Computed values

BaGeAs (space group P-6m2)
functional: MACE-MPA-0 (machine-learned potential)
elastic stiffness coefficient c44: 22.36 GPa
ν_VRH: 0.390

monazite-type BiPO4
functional: DFT-r2SCAN
unit-cell parameter a: 6.487 Å
unit cell dimension b: 6.965 Å
lattice parameter c: 8.175 Å
β angle of the conventional unit cell: 126.5 degrees
experimental value: b = 6.941 Å (300 K, powder neutron diffraction, on the paper's own axes)

Zr3Mn3Ge2Si (space group P-62m, hexagonal)
functional: DFT-r2SCAN
magnetization M: 0.91 μB/atom

V3Zn2N (space group P4_132, cubic), neutral antisite zinc on the vanadium sublattice, 24-atom supercell, referenced to the pure elements
functional: DFT-r2SCAN
energy of formation: 2.27 eV

ScAu5, (010)-oriented film, thickness ≈ 8 Å
functional: DFT-r2SCAN
work function φ: 4.55 eV

TaPt2, (001)-oriented film, thickness ≈ 8 Å, indexed as {11-20} in the underlying hexagonal cell, Al substituted for the outermost Ta
functional: optB88-vdW
calculated energy gap: 0.00 eV

Tl3In2I5 (space group C2/m), (100) surface, 14.0 Å film
functional: HISS
remark: doubtful: the cells may differ in a second way, such as a distortion that only some of them made, so their differences needn't come from the stated change
EA: 3.14 eV

Pt4TiSi3 (space group Cmm2, orthorhombic)
functional: SOGGA
remark: doubtful: the cells may differ in a second way, such as a distortion that only some of them made, so their differences needn't come from the stated change
average DOS within approximately ±0.4 eV of the Fermi level: 0.431 states/eV per atom

HfTi3C2Si2 (space group Pm, monoclinic), neutral vacancy on the silicon sublattice (10-fold site), 32 atoms per supercell
functional: r2SCAN+SOC
average DOS within approximately ±0.4 eV of the Fermi level: 0.430 states/eV per atom

Li2CuO2 (space group C2/m, monoclinic), nitrogen-for-oxygen substitution, 1/12 substitution
functional: PBEsol+DMFT
largest local d moment surviving at long times in the paramagnet: 0.841 μ_B
instantaneous d-shell moment (maximum over sites): 0.939 μ_B

Mo3Al2C (space group P4_132, cubic), chromium-for-molybdenum substitution, 1/12 substitution
functional: DFT (LDA)
average DOS within approximately ±0.4 eV of the Fermi level: 0.664 states/eV per atom
spin polarization near the Fermi level: 5.03 %
net μ_spin per cell: 1.419 μ_B
maximum atom-resolved spin moment: 1.238 μ_B

TaNiSi (space group R-3m, rhombohedral)
functional: DFT (LDA)
average DOS within approximately ±0.2 eV of the Fermi level: 0.560 states/eV per atom

V2Ru, (0001)-oriented film, parent-cubic {111} orientation, thickness of about 13 Å, with replacement of the outermost vanadium by chromium
functional: HISS
calculated energy gap: 0.00 eV

CoAuCu4Sn6 (space group C2/m, monoclinic)
functional: DFT-PBEsol
Debye temperature derived from elastic moduli: 281.5 K

La3CrAlS7 (space group P6_3, hexagonal), selenium-for-sulfur substitution (site 1 of 3), 1/14 substitution
functional: DFT-r2SCAN
net μ_spin per cell: 8 μ_B
maximum atom-resolved spin moment: 3.575 μ_B

GeCr2VS6 (space group R3)
functional: PBEsol+DMFT
largest local d moment surviving at long times in the paramagnet: 2.980 μ_B
instantaneous d-shell moment (maximum over sites): 3.238 μ_B